DFT results

PBEsol+DMFT run on F6 Mn1 V1 (space group R-3, no. 148) (remark: not the ground state) finished: max. long-lived d moment (PM state) = 4.891 μB, max. d-shell μ_inst = 4.902 μB
r²SCAN run on AgAl3As2Se2 (space group P-4m2) finished: mh* (harmonic average over directions) = 0.416 m0, Hill shear modulus = 27.57 GPa, polycrystalline Young's modulus (Hill) = 72.71 GPa, elastic stiffness c11 = 119.5 GPa, elastic stiffness c12 = 28.83 GPa
optB88-vdW run on Fe1 La3 Sb1 (space group P4mm, no. 99) finished: D(E) averaged from about 0.2 eV below to about 0.2 eV above EF = 0.842 states/eV per atom
r²SCAN run on O5 Se1 Ti6 (space group P-62m, no. 189), -1% biaxial strain in the (10-10) plane (remark: without LO-TO splitting) finished: top zone-centre optical mode = 503 cm^-1
LDA run on Ge1 Si9 Sn2 (space group P3m1, no. 156), -1.2% uniaxial strain along [0001] finished: D(E) averaged from about 0.4 eV below to about 0.4 eV above EF = 0.114 states/eV per atom
r²SCAN run on Ru2SiGe3 (space group P3m1), on the lattice of Sn2SiGe3 (remark: doubtful: a control may not isolate what it is meant to, or may not be quite as described) finished: ρ0λ along c = 135.4 10⁻¹⁶ Ω m²
HSE run on Cs1 K1 O4 Os1 (space group I-4, no. 82), on the lattice of CsRbOsO4 finished: softest optical mode frequency at q = 0 (negative if unstable) = 48.12 cm^-1
r²SCAN run on O4 Sb1 Ta1 (space group I41/a, no. 88) finished: volume = 13 Å^3/atom; vs experiment: O4 Sb1 Ta1 (Pnna): volume = 13.37 Å³/atom (diffraction)
GGA-PBEsol run on Nb1 Pd2 V1 (space group P4/mmm, no. 123) finished: softest optical mode frequency at q = 0 (negative if unstable) = 116.8 cm^-1
WC run on Br6 Cs2 Zr1 (space group P-3m1, no. 164) (remark: doubtful) finished: mh* (harmonic average over directions) = 1.473 m0
HSE run on C1 N1 Si2 Zr4 (space group P-3m1, no. 164), -2.25% biaxial strain in the (0001) plane, other dimensions held finished: softest optical mode frequency at q = 0 (negative if unstable) = 93.73 cm^-1
GGA-PBEsol run on Cd5 Hg1 S4 Te2 (space group P1, no. 1) (remark: doubtful: the gap is so narrow that the bands may be inverted) finished: effective mass of electrons = 0.05 m0
GGA-PBEsol run on Al1 Mg1 Zr2 (space group Cmmm, no. 65) (remark: doubtful) finished: mean magnitude of the group velocity on the Fermi surface = 3.132 10⁵ m/s
r²SCAN run on F6 Fe1 In1 (space group P-1, no. 2), -1.5% uniaxial strain along [11-20], other dimensions held finished: magnetic moment per atom = 0.0 μB per atom
r²SCAN run on Br6 Ca1 Cs2 Sr1 (space group Fm-3m, no. 225) finished: effective mass of electrons = 0.36 m0
optB88-vdW run on I4 Sc2 Se1 (space group I4/mmm, no. 139) finished: E_form = -0.5 eV per atom
GGA-PBEsol run on B20 NiSi (space group P213) (remark: without LO-TO splitting) finished: top zone-centre optical mode = 384 cm^-1; vs experiment: NiSi (Pnma): highest zone-centre phonon = 398 cm⁻¹ (film, Raman scattering at room temperature)
PBEsol+SOC run on Ca1 Co2 O6 (space group P-31m, no. 162) finished: magnetic moment per atom = 0.4 μB per atom
PBEsol+SOC run on Mo1 O6 Y3 (space group R-3, no. 148) finished: magnetic moment per atom = 0.0 μB per atom
HSE06+D3(BJ) run on H2AlCl5 (space group P1) finished: effective mass of electrons = 0.48 m0
LDA run on Si1 V1 (space group P213, no. 198), on the lattice of CrSi finished: D(E) averaged from about 0.2 eV below to about 0.2 eV above EF = 0.459 states/eV per atom
MACE-MPA-0 (machine-learned potential) run on Co1 Lu3 Ni2 (space group P4/mmm, no. 123) finished: highest Γ-point phonon frequency of the simulation cell = 149.2 cm^-1
AM05 run on Cd1 Ge2 O8 Zn3 (space group R-3m, no. 166) finished: calculated minimum direct energy gap = 1.151 eV
r2SCAN+D3(BJ) run on S2 V1 (space group P63mc, no. 186) (remark: not the ground state; doubtful) finished: D(E) averaged from about 0.2 eV below to about 0.2 eV above EF = 0.728 states/eV per atom